Simulation summary

Na6MnCl8 (Fm-3m), neutral Cl vacancy (6-fold site), 30-atom cell by r²SCAN -> calculated widest gap in the density of states around EF 2.462 eV, calculated electronic gap between occupied and empty levels 0.438 eV
orthorhombic CdHg4Se4Te (Imm2, no. 44) by GGA-PBE -> a 4.483 Å, lattice constant b 4.485 Å, c lattice constant 31.53 Å
zinc blende cadmium(II) telluride (F-43m, no. 216), neutral cadmium monovacancy, 32-atom cell by GGA-PBE (remark: doubtful) -> total spin moment per cell 0.174 Bohr magnetons, highest spin moment of any atom 0.014 Bohr magnetons
tetragonal ScTaO4 (scandium orthotantalate) (I-4m2, no. 119), (100) surface, 3.9 Å film by r²SCAN -> ionization potential (IP) 7.65 eV
tetragonal TiAg (P4/nmm, no. 129) by r²SCAN -> heat of formation -0.06 eV atom⁻¹ [expt.: formation enthalpy = -3.199 kJ/mol (powder, direct synthesis calorimetry)]
rock salt scandium(III) nitride, (110) surface, 9.5 Å film by GGA-PBEsol -> ionization potential (IP) 3.37 eV
monoclinic MnSe2O6 (P2_1/c, no. 14), antimony dopant on a selenium site, 12.5% Sb by GGA-PBEsol -> calculated electronic gap between occupied and empty levels 0.364 eV
rock salt silver monochloride, (001) surface, 13.6 Å film by LDA (remark: doubtful: it includes the strain energy of another functional's geometry) -> E_surf 0.34 J m⁻²
monoclinic PbSn2O3 (P2_1/m, no. 11) by PBE+D3(BJ) -> a 4.841 Å, lattice constant b 3.905 Å, c lattice constant 11.70 Å, crystal density 7.397 g/cm^3, ⟨dNN⟩ 2.230 Å, cell angle beta (conventional cell) 90.69 deg
SnGeS2Se2 (C2/m) by r²SCAN0 -> calculated widest gap in the density of states around EF 1.692 eV, calculated electronic gap between occupied and empty levels 1.692 eV
trigonal InGaAlSb3 (P3m1, no. 156), neutral indium monovacancy, 24-atom cell by r²SCAN -> mean outward relaxation of the nearest neighbours around the defect -0.359 Å, displacement d_max of the most displaced host atom 0.409 Å
MnP-type NiSi (Pnma), (100) surface, 7.6 Å film by GGA-PBE -> electronic density of states near the Fermi level (within about 0.2 eV) 0.568 states/eV per atom
HfZr (R-3m) by PET-OMAD-S (machine-learned potential) -> heat of formation 0.05 eV atom⁻¹
hexagonal indium mononitride, carbon dopant on a nitrogen site, 25% C by GGA-PBE (remark: doubtful) -> total spin moment per cell 0.327 Bohr magnetons, highest spin moment of any atom 0.143 Bohr magnetons
zinc blende indium monoarsenide, (110) surface, 8.8 Å film by HSE06+D3(BJ) -> calculated direct gap Eg,dir 1.395 eV [expt.: bulk InAs (cubic, F-43m): band gap = 0.36 eV (300 K)]
monoclinic Sc3AlN4 (C2/m, no. 12), (010) surface, 7.7 Å film by HSE03 -> electron affinity χ 2.39 eV
rhombohedral Cs2PtCl3I3 (R3m, no. 160), (11-20) surface, 16.1 Å film by SevenNet-l3i5 (machine-learned potential) -> E_surf 0.03 J m⁻²
monoclinic MnFe2Pd3Ni6 (Pm, no. 6), neutral iron antisite on the palladium site (next to 2 Fe, 2 Mn, 6 Ni and 2 Pd), 24-atom cell, from the pure elements by SevenNet-l3i5 (machine-learned potential) -> ΔEf 0.10 eV
IrPt4 (I4/m) by GGA-PBE -> heat of formation 0.05 eV atom⁻¹
orthorhombic TaWMo2P4 (Amm2, no. 38) by MACE-MPA-0 (machine-learned potential) -> heat of formation -0.64 eV atom⁻¹
monoclinic In2Ga2AlPAs4 (Cm, no. 8) by PET-OMat-S (machine-learned potential) -> heat of formation -0.32 eV atom⁻¹
InGaSbAs (R3m), (11-20) surface, 6.6 Å film by PBE+D3(BJ) -> ionization potential (IP) 4.71 eV
WMo3Se8 (P-6m2), neutral Se vacancy (site 1 of 4), 36-atom cell, from the pure elements by GGA-PBE (remark: doubtful: it includes the strain energy of another functional's geometry) -> ΔEf 2.64 eV
tetragonal AgO4I (I-42m, no. 121), (110) surface, 7.4 Å film by GGA-PBEsol (remark: doubtful: it includes the strain energy of another functional's geometry) -> E_surf 0.09 J m⁻²
monoclinic W3Mo2 (C2/m, no. 12), (001) surface, 10.0 Å film by GGA-PBEsol -> vacuum work function 3.94 eV
trigonal Ni2AuIn2 (P3m1, no. 156) by GGA-PBEsol -> lowest ω_opt(Γ) (< 0 if imaginary) 87.41 1/cm
trigonal In2GaP2As (P3m1, no. 156), (11-20) surface, 6.2 Å film by SevenNet-0 (machine-learned potential) -> E_surf 0.49 J m⁻²
tetragonal Sc4InN5 (I4/m, no. 87), manganese dopant on a scandium site, 1 in 12 by GGA-PBE -> a 7.174 Å, c lattice constant 4.520 Å, mean dopant–neighbour distance over the 6 closest atoms 2.170 Å, relative variation of the volume per atom -1.778 %
rock salt lutetium monoselenide (Fm-3m, no. 225), (110) surface, 8.0 Å film by PBE+D3 -> vacuum work function 3.23 eV
monoclinic WMoTe4 (Pm, no. 6), two-dimensional crystal, 2 layers by SCAN -> density of states at the Fermi level 0.152 states/eV per atom
Rh2CoCu3Ni2 (Fmm2) by GGA-PBE -> mean bond length at the Cu site for 12-fold coordination 2.591 Å
tetragonal Na3Sn (I4/mmm, no. 139), (100) surface, 9.6 Å film by r²SCAN+SOC (remark: doubtful: it includes the strain energy of another functional's geometry) -> E_surf 0.40 J m⁻²